B-Ta2O5 (C2/c), temperature: 1200 by PET-MAD => average linear CTE (300–1200 K, MD with a universal MLIP) 5.7 ppm/K, thermal expansion anisotropy (max − min over the cell axes) from 300 K to 1200 K in MD with a universal interatomic potential 3.3 ppm/K
Na2PdSb2 (Cmcm, no. 63) by HSEsol => calculated energy band gap 0.79 eV
Na5AuAs2 (P63/mmc, no. 194) by r²SCAN+rVV10 => E_form -0.54 eV per atom
NaPd2O3 (R-3m, no. 166) by HSE06+D3 => calculated energy band gap 1.75 eV
Y2MgSiO6 (P21/c, no. 14) by DFT-r2SCAN => average volume per atom 10.3 Å3/atom
NiSnF6 (R-3, no. 148) by DFT-PBE => average volume per atom 14.0 Å3/atom; vs expt.: volume 13.18 Å³/atom (diffraction)
HgTlAs (Pnma) by r²SCAN+rVV10 => mass density 10.47 g cm⁻³, ΔE vs. competing phases 42 meV atom⁻¹, cohesive energy E_c 2.04 eV per atom, density of states at the Fermi energy 0.04 per eV per atom
LiCo2F6 (P1) by r²SCAN+U => mass density 3.89 g cm⁻³
ZnMoO4 (I-4, no. 82) by DFT-r2SCAN => magnetic moment 0.00 Bohr magnetons per atom
LaCuGa2 (Cmcm), no spin by r²SCAN+rVV10 => K_0 81 GPa
CsAs2F7 (P2/c, no. 13) by DFT-r2SCAN => E_form -2.46 eV per atom
U3P2S4 (Pmmn) by DFT-r2SCAN => E_form -1.59 eV per atom
TlLuSe2 (P63/mmc, no. 194) by vdW-DF-cx => average volume per atom 27.0 Å3/atom
Ca3Si4 (P-3m1) by DFT-r2SCAN => E_form -0.35 eV per atom; vs expt.: Ca3Si4 (P63/m): formation enthalpy -284.2 kJ/mol, or -0.4208 eV/atom (powder, 298 K, Knudsen effusion mass spectrometry and microbalance)
KAlO2 (I-42d) by DFT-HSE06 => average volume per atom 14.5 Å3/atom; vs expt.: KAlO2 (Pbca): volume 14.35 Å³/atom (300 K, diffraction)
Co2O3 (C2/m) by r²SCAN+U+rVV10 => E_form -1.09 eV per atom